Calculated properties

PBEsol predicts that chalcopyrite BeGeAs₂ (temperature: 300) has a κL in the highest-conductivity direction (BTE, PBEsol, 300 K) of 43.08 W/m-K, an orientation-averaged κph at 300 K with all elements monoisotopic, from PBEsol Boltzmann transport of 44.14 W/m-K, a four-phonon scattering fraction for heat-carrying phonons at 300 K (BTE, PBEsol) of 7.0 %, a mean free path at which the normalised cumulative κph reaches 0.5 at 300 K in PBEsol BTE calculations of 525.7 nm, a PBEsol lattice thermal conductivity κa at T = 300 K from the Peierls–Boltzmann equation of 43.08 W/m-K and a κL along b at 300 K (BTE, PBEsol) of 43.08 W/m-K.
PBEsol predicts that gamma-In₂Se₃ (temperature: 300) has a κL in the highest-conductivity direction (BTE, PBEsol, 300 K) of 1.09 W/m-K, an orientation-averaged κph at 300 K with all elements monoisotopic, from PBEsol Boltzmann transport of 1.10 W/m-K, a four-phonon scattering fraction for heat-carrying phonons at 300 K (BTE, PBEsol) of 10.0 %, a mean free path at which the normalised cumulative κph reaches 0.5 at 300 K in PBEsol BTE calculations of 57.5 nm, a PBEsol lattice thermal conductivity κa at T = 300 K from the Peierls–Boltzmann equation of 1.09 W/m-K and a κL along b at 300 K (BTE, PBEsol) of 1.09 W/m-K. In the lab, In2Se3 (β, R-3m) shows a thermal conductivity of 4 W/(m K) (in the basal plane, 5 nm thick layer, micro-Raman with FEA).
PBEsol gives MgHg3S4 [I-42m] (temperature: 300) a κL in the highest-conductivity direction (BTE, PBEsol, 300 K) of 0.91 W/m-K, an orientation-averaged κph at 300 K with all elements monoisotopic, from PBEsol Boltzmann transport of 0.90 W/m-K, a four-phonon scattering fraction for heat-carrying phonons at 300 K (BTE, PBEsol) of 42.6 %, a mean free path at which the normalised cumulative κph reaches 0.5 at 300 K in PBEsol BTE calculations of 38.3 nm, a PBEsol lattice thermal conductivity κa at T = 300 K from the Peierls–Boltzmann equation of 0.88 W/m-K and a κL along b at 300 K (BTE, PBEsol) of 0.88 W/m-K.
PBEsol predicts that NiAsO3 [P21/c] (temperature: 300) (remark: without scattering by spins) has a κL in the highest-conductivity direction (BTE, PBEsol, 300 K) of 2.00 W/m-K, an orientation-averaged κph at 300 K with all elements monoisotopic, from PBEsol Boltzmann transport of 1.72 W/m-K, a PBEsol lattice thermal conductivity κa at T = 300 K from the Peierls–Boltzmann equation of 1.76 W/m-K, a κL along b at 300 K (BTE, PBEsol) of 1.45 W/m-K and a κL along the c axis at 300 K from the phonon BTE with PBEsol of 2.00 W/m-K.
PBEsol predicts that In7AlP8 [F-43m] (temperature: 300) has a κL in the highest-conductivity direction (BTE, PBEsol, 300 K) of 33.43 W/m-K, an orientation-averaged κph at 300 K with all elements monoisotopic, from PBEsol Boltzmann transport of 33.61 W/m-K, a four-phonon scattering fraction for heat-carrying phonons at 300 K (BTE, PBEsol) of 21.0 %, a mean free path at which the normalised cumulative κph reaches 0.5 at 300 K in PBEsol BTE calculations of 466.2 nm, a PBEsol lattice thermal conductivity κa at T = 300 K from the Peierls–Boltzmann equation of 33.43 W/m-K and a κL along b at 300 K (BTE, PBEsol) of 33.43 W/m-K.
PBEsol gives CaGa₁₀O₁₆ [No. 160] (temperature: 300, grain: 20) a κL in the highest-conductivity direction (BTE, PBEsol, 300 K) of 5.70 W/m-K, an orientation-averaged κph at 300 K with all elements monoisotopic, from PBEsol Boltzmann transport of 4.65 W/m-K, a four-phonon scattering fraction for heat-carrying phonons at 300 K (BTE, PBEsol) of 6.8 %, a mean free path at which the normalised cumulative κph reaches 0.5 at 300 K in PBEsol BTE calculations of 38.9 nm, a PBEsol lattice thermal conductivity κa at T = 300 K from the Peierls–Boltzmann equation of 4.11 W/m-K and a κL along b at 300 K (BTE, PBEsol) of 4.11 W/m-K.
PBEsol gives chalcopyrite ZnSnP₂ [No. 122] (temperature: 300) a κL in the highest-conductivity direction (BTE, PBEsol, 300 K) of 39.93 W/m-K, an orientation-averaged κph at 300 K with all elements monoisotopic, from PBEsol Boltzmann transport of 44.88 W/m-K, a four-phonon scattering fraction for heat-carrying phonons at 300 K (BTE, PBEsol) of 19.9 %, a mean free path at which the normalised cumulative κph reaches 0.5 at 300 K in PBEsol BTE calculations of 497.7 nm, a PBEsol lattice thermal conductivity κa at T = 300 K from the Peierls–Boltzmann equation of 38.56 W/m-K and a κL along b at 300 K (BTE, PBEsol) of 38.56 W/m-K. Experiment gives it a thermal conductivity of 4.2 W/(m K) (polycrystal, 300 K, flash thermal diffusivity).
PBEsol predicts that MgSnP₂ [No. 122] (temperature: 300) has a κL in the highest-conductivity direction (BTE, PBEsol, 300 K) of 15.69 W/m-K, an orientation-averaged κph at 300 K with all elements monoisotopic, from PBEsol Boltzmann transport of 15.21 W/m-K, a four-phonon scattering fraction for heat-carrying phonons at 300 K (BTE, PBEsol) of 10.3 %, a mean free path at which the normalised cumulative κph reaches 0.5 at 300 K in PBEsol BTE calculations of 216.3 nm, a PBEsol lattice thermal conductivity κa at T = 300 K from the Peierls–Boltzmann equation of 14.05 W/m-K and a κL along b at 300 K (BTE, PBEsol) of 14.05 W/m-K.
PBEsol gives antifluorite Mg₂Si (temperature: 300) a κL in the highest-conductivity direction (BTE, PBEsol, 300 K) of 10.60 W/m-K, an orientation-averaged κph at 300 K with all elements monoisotopic, from PBEsol Boltzmann transport of 11.26 W/m-K, a four-phonon scattering fraction for heat-carrying phonons at 300 K (BTE, PBEsol) of 8.2 %, a mean free path at which the normalised cumulative κph reaches 0.5 at 300 K in PBEsol BTE calculations of 24.1 nm, a PBEsol lattice thermal conductivity κa at T = 300 K from the Peierls–Boltzmann equation of 10.60 W/m-K and a κL along b at 300 K (BTE, PBEsol) of 10.60 W/m-K. In the lab, Mg2Si (Fm-3m) shows a thermal conductivity of 7.9 W/(m K) (298 K, lattice part).
PBEsol predicts that CuAlTe2 [I-42d] (temperature: 300) has a κL in the highest-conductivity direction (BTE, PBEsol, 300 K) of 11.83 W/m-K, an orientation-averaged κph at 300 K with all elements monoisotopic, from PBEsol Boltzmann transport of 12.04 W/m-K, a four-phonon scattering fraction for heat-carrying phonons at 300 K (BTE, PBEsol) of 18.4 %, a mean free path at which the normalised cumulative κph reaches 0.5 at 300 K in PBEsol BTE calculations of 265.0 nm, a PBEsol lattice thermal conductivity κa at T = 300 K from the Peierls–Boltzmann equation of 11.83 W/m-K and a κL along b at 300 K (BTE, PBEsol) of 11.83 W/m-K. When CuAlTe2 (I-42d) is measured, the thermal conductivity is 0.032 W/(cm K) (chalcopyrite).
PBEsol predicts that LiZn₂AlSe₄ [No. 121] (temperature: 300) has a κL in the highest-conductivity direction (BTE, PBEsol, 300 K) of 9.74 W/m-K, an orientation-averaged κph at 300 K with all elements monoisotopic, from PBEsol Boltzmann transport of 9.48 W/m-K, a four-phonon scattering fraction for heat-carrying phonons at 300 K (BTE, PBEsol) of 17.1 %, a mean free path at which the normalised cumulative κph reaches 0.5 at 300 K in PBEsol BTE calculations of 131.6 nm, a PBEsol lattice thermal conductivity κa at T = 300 K from the Peierls–Boltzmann equation of 8.79 W/m-K and a κL along b at 300 K (BTE, PBEsol) of 8.79 W/m-K.
PBEsol gives Ca₂Ti₃O₈ [No. 12] (temperature: 300) a κL in the highest-conductivity direction (BTE, PBEsol, 300 K) of 3.40 W/m-K, an orientation-averaged κph at 300 K with all elements monoisotopic, from PBEsol Boltzmann transport of 2.97 W/m-K, a four-phonon scattering fraction for heat-carrying phonons at 300 K (BTE, PBEsol) of 21.2 %, a mean free path at which the normalised cumulative κph reaches 0.5 at 300 K in PBEsol BTE calculations of 19.9 nm, a PBEsol lattice thermal conductivity κa at T = 300 K from the Peierls–Boltzmann equation of 2.66 W/m-K and a κL along b at 300 K (BTE, PBEsol) of 2.91 W/m-K.